crystal  space group  case  method  result  experiment
HfZr₂S₆  -  Ta(Hf) in a sheet, 1 in every 4 substituted  DFT-HSE06  calculated widest DOS gap near the Fermi level EF 1.383 eV  -
orthorhombic MoNiSi(100) slab  Pnma, No. 62  d_slab = 6.0 Å  DFT-HSE06  workfunction 4.72 eV  -
monoclinic ScVO₄  C2/c, No. 15  Bi(V), 1 in every 4 substituted  DFT (LDA)  calculated widest DOS gap near the Fermi level EF 1.941 eV; calculated highest occupied to lowest unoccupied eigenvalue gap 1.941 eV  undoped ScVO4 (I41/amd): optical gap = 3.49 eV (77 K, lowest band of the luminescence excitation spectrum)
tetragonal LaPdSb₂(100) slab  P4/nmm, No. 129  d_slab = 4.5 Å  DFT-HSE06  calculated Eg 0.00 eV  -
Na2ScAgF6  R3  neutral F interstitial, 30-atom cell  DD-RSH-CAM  calculated widest DOS gap near the Fermi level EF 4.199 eV; calculated highest occupied to lowest unoccupied eigenvalue gap 2.502 eV; M_tot per cell 1 μ_B; highest spin moment of any atom 0.798 μ_B  -
Fe2Ni7  P-62m  neutral Ni-on-Fe antisite, 27-atom cell, Ni-rich  DFT-r2SCAN  formation enthalpy 0.26 eV  -
9R-BaRuO₃  -  Pb(Ru) (site 2 of 2), 1 in every 6 substituted  GAM  near-Fermi-level density of states (DOS, window half-width ≈ 0.4 eV) 0.667 states/eV per atom  -
CaSn2Bi2  Cmcm  -  DFT-PBEsol  near-Fermi-level density of states (DOS, window half-width ≈ 0.4 eV) 0.460 states/eV per atom  -